* Au2ScInO4 (space group R-3m): r2SCAN+rVV10 bulk modulus B_0 150 GPa
* Ga4Co5Fe (space group P4/mmm, no. 123): r²SCAN bulk modulus B_0 186 GPa
* BaCaC2O6 (space group P2_1/m, no. 11): r²SCAN bulk modulus B_0 63 GPa; vs experimental value: bulk modulus = 57 GPa (barytocalcite, monoclinic, single crystal, 300 K, high-pressure single-crystal and powder XRD)
* ZrSiSe (space group Pnma, no. 62): r2SCAN+rVV10 bulk modulus B_0 115 GPa; vs experimental value: ZrSiSe (tetragonal P4/nmm): bulk modulus = 80 GPa (298 K, Birch-Murnaghan fit, B0' = 16, high-pressure synchrotron XRD)
* CuK2Cl3 (space group Pnma, no. 62): r2SCAN+rVV10 bulk modulus B_0 25 GPa
* Mo3Fe2O12 (space group Ia-3d, no. 230): r2SCAN+U bulk modulus B_0 51 GPa
* A15 PtV3 (space group Pm-3n, no. 223): r²SCAN bulk modulus B_0 212 GPa
* CrFeCa6N6 (space group R3, no. 146): r²SCAN bulk modulus B_0 83 GPa
* In2Ni3Si2 (space group P2_1/m, no. 11): r²SCAN bulk modulus B_0 97 GPa
* In4Ni3K (space group R-3m, no. 166): r2SCAN+rVV10 bulk modulus B_0 44 GPa
* Ir2Pb2O7 (space group Fd-3m, no. 227): r²SCAN bulk modulus B_0 173 GPa
* Ir4Fe2MgSc (space group P4/mmm, no. 123): r²SCAN bulk modulus B_0 209 GPa
* Ga17O21N3 (space group Cm, no. 8): r2SCAN+rVV10 bulk modulus B_0 205 GPa
* WNaN2 (space group P6_3/mmc, no. 194): r²SCAN bulk modulus B_0 177 GPa
* Pt2Rh (space group P-3m1, no. 164): r2SCAN+rVV10 bulk modulus B_0 251 GPa
* Al2GaFeMn2 (space group C2/m, no. 12): r²SCAN bulk modulus B_0 112 GPa
* CaGeN2 (space group I-42d, no. 122): GGA-PBEsol bulk modulus B_0 120 GPa
* PaCsO3 (space group Fd-3m, no. 227): r²SCAN bulk modulus B_0 96 GPa
* Zr2Al2S2F7 (space group I4/mmm, no. 139): r²SCAN bulk modulus B_0 117 GPa
* Ge (space group R-3m): r2SCAN+rVV10 bulk modulus B_0 72 GPa; vs experimental value: Ge (diamond, Fd-3m): bulk modulus = 75 GPa (single crystal, adiabatic)
* BiAg2Y5 (space group I4/mcm, no. 140): GGA-PBEsol bulk modulus B_0 62 GPa
* Ni4GdSi (space group Cmmm, no. 65): GGA-PBEsol bulk modulus B_0 169 GPa
* GaAg9Ru10Zr5Sc10 (space group I4, no. 79): GGA-PBEsol bulk modulus B_0 140 GPa
* LiPd2Al4 (space group R-3m): r²SCAN bulk modulus B_0 117 GPa